{"formula": "delafossite CuInO2", "sg": "R-3m", "case": "-2% biaxial strain in the (0001) plane", "xc": "DFT (PBE)", "remark": "doubtful", "mean in-plane stress σ∥ (positive = tensile) [GPa]": -3.806}
{"formula": "Ga2InB3Sb6", "sg": "R3", "case": "under an applied pressure of 3 GPa", "xc": "r²SCAN+rVV10", "calculated energy band gap [eV]": 0.0}
{"formula": "Ce2CdSnO6", "sg": "R3", "xc": "DFT (PBEsol)", "remark": "doubtful", "hole conductivity effective mass (directional harmonic mean) [m_0]": 2.025}
{"formula": "epsilon-In2S3", "xc": "BLYP", "lowest zone-center optical phonon frequency (negative if imaginary) [cm^-1]": 48.64}
{"formula": "MgTa2O6", "sg": "P42/mnm", "case": "at 16 GPa", "xc": "WC", "calculated energy band gap [eV]": 3.1, "expt.": "MgTa2O6 (P42/mnm): optical gap 4.28 eV (at an unstated temperature, from the absorption edge in transmission, on a single crystal)"}
{"formula": "Nb2TiVO8", "sg": "C2/m", "case": "under +4.5% shear between [010] and [001]", "xc": "r²SCAN+rVV10", "magnetization M [μB per atom]": 0.2}
{"formula": "delta-GaSe", "sg": "P63mc", "case": "+1% uniaxial strain along [11-20]", "xc": "rev-vdW-DF2", "hole conductivity effective mass (directional harmonic mean) [m_0]": 0.176, "strain energy [meV/atom]": 0.566, "uniaxial stress (tension positive) [GPa]": 0.805, "expt.": "GaSe (P63mc): hole mass 2.16 m_e (film, 1 layer, in the basal plane, room-temperature ARPES)"}
{"formula": "W2Re2Se7Te", "sg": "Pm", "xc": "r²SCAN+D3(BJ)", "electronic density of states near the Fermi level (within about 0.4 eV) [states/eV per atom]": 0.377}
{"formula": "w-AlN", "case": "uniaxial strain ∥ [0001]: -0.8%", "xc": "r2SCAN meta-GGA", "me* [m_0]": 0.31}
{"formula": "Cu3Bi", "sg": "Fm-3m", "xc": "DFT (PBEsol)", "crystal density [g/cm3]": 10.62, "average nearest-neighbor distance [Å]": 2.728, "cell parameter a [Å]": 6.299, "average distance from the Cu site to its 8 nearest neighbors [Å]": 2.728}
{"formula": "Mo3Mn3IrPt", "sg": "Pm", "case": "+1.5% biaxial strain in the (001) plane", "xc": "DFT-LDA", "electronic density of states near the Fermi level (within about 0.2 eV) [states/eV per atom]": 1.165, "strain energy [meV/atom]": 8.973, "mean in-plane stress σ∥ (positive = tensile) [GPa]": 7.291}
{"formula": "ScTaFe3Pt3", "sg": "P-4m2", "case": "under biaxial strain of +2% in the (001) plane", "xc": "DFT-LDA", "electronic density of states near the Fermi level (within about 0.2 eV) [states/eV per atom]": 0.706, "spin polarisation in the vicinity of the Fermi level [%]": -83.78, "largest local spin magnetic moment μ_spin [μB]": 2.154}
{"formula": "Ba4P2FCl", "sg": "C2/m", "xc": "PET-MAD-S 1.6 (machine-learned potential)", "mean atomic volume [A^3/atom]": 33}
{"formula": "ScTaO4", "sg": "P-4m2", "xc": "DFT (PBE)", "remark": "doubtful", "me* [m_0]": 0.69}
{"formula": "HfSSe", "case": "sheet", "xc": "r2SCAN meta-GGA", "remark": "doubtful", "ionization potential (IP) [eV]": 6.0}
{"formula": "D022 VPd3", "case": "under biaxial strain of -1.2% in the (001) plane", "xc": "DFT (PBEsol)", "electronic density of states near the Fermi level (within about 0.2 eV) [states/eV per atom]": 0.838, "average Fermi velocity [10⁵ m/s]": 3.007, "spin polarisation in the vicinity of the Fermi level [%]": 19.81, "largest local spin magnetic moment μ_spin [μB]": 0.351, "strain energy [meV/atom]": 3.658, "mean in-plane stress σ∥ (positive = tensile) [GPa]": -3.380}
{"formula": "cubic BaCl2", "sg": "Fm-3m", "case": "-1.5% uniaxial strain along [001]", "xc": "DFT (PBE)", "lowest zone-center optical phonon frequency (negative if imaginary) [cm^-1]": 117.2, "relative permittivity εr (electronic contribution, averaged over directions)": 2.903, "direction-averaged n(0)": 1.704, "ne − no": -0.005, "expt.": "unstrained BaCl2 (α, Pnma): refractive index 1.73 (at 589 nm)"}
{"formula": "Cs2BrI", "sg": "P4/mmm", "xc": "DFT (PBEsol)", "mean atomic volume [A^3/atom]": 52}
{"formula": "HfVMoSi6", "sg": "P2", "xc": "DFT-LDA", "electronic density of states near the Fermi level (within about 0.2 eV) [states/eV per atom]": 0.356}
{"formula": "GaB2N2P", "sg": "Amm2", "xc": "rVV10", "calculated minimum direct band gap [eV]": 1.126}
{"formula": "Al3PAsSb", "sg": "P3m1", "xc": "B3PW91", "calculated energy band gap [eV]": 1.5}
{"formula": "Al2Ag3In3", "sg": "P-6m2", "xc": "PET-MAD-S 1.6 (machine-learned potential)", "mean atomic volume [A^3/atom]": 20}
{"formula": "ε1-Cu3Ge", "sg": "Pmmn", "case": "+3.6% shear strain between [001] and [100]", "xc": "DFT (PBEsol)", "average nearest-neighbor distance [Å]": 2.526, "shortest Ge–neighbor distance in the first coordination shell [Å]": 2.524, "largest Ge–ligand distance in the first coordination shell [Å]": 2.648}
{"formula": "Li3CuV2O6", "sg": "C2/m", "xc": "PBE+U", "largest local spin magnetic moment μ_spin [μB]": 1.070}
{"formula": "InAlO3", "sg": "P63/mmc", "xc": "HSE06@PBE", "calculated energy band gap [eV]": 4.0}
{"formula": "GaVC2", "sg": "P3m1", "xc": "r2SCAN meta-GGA", "electronic density of states near the Fermi level (within about 0.2 eV) [states/eV per atom]": 0.252}
{"formula": "BiAs3Se2Te4", "sg": "Imm2", "xc": "revPBE", "electronic density of states near the Fermi level (within about 0.2 eV) [states/eV per atom]": 0.505}
{"formula": "ZnGePAs", "sg": "R3m", "xc": "PET-OMat-S (machine-learned potential)", "bulk modulus B0 [GPa]": 59}
{"formula": "Li3Cd", "sg": "Fm-3m", "case": "using the Li3Pt cell parameters", "xc": "PET-MAD-S 1.6 (machine-learned potential)", "lowest zone-center optical phonon frequency (negative if imaginary) [cm^-1]": 276.3}
{"formula": "In3SbBi2", "sg": "Pmm2", "case": "under biaxial strain of -2% in the (001) plane", "xc": "DFT (PBEsol)", "remark": "doubtful", "electronic density of states near the Fermi level (within about 0.4 eV) [states/eV per atom]": 0.259}
{"formula": "Sc2MgO4", "sg": "R3m", "xc": "DFT-LDA", "hole conductivity effective mass (directional harmonic mean) [m_0]": 1.003}
{"formula": "WO3", "sg": "Pm-3m", "xc": "DFT (PBEsol)", "remark": "doubtful", "me* [m_0]": 0.23, "expt.": "WO3 (P21/c): electron mass 0.9 m_e (298 K, approximate value)"}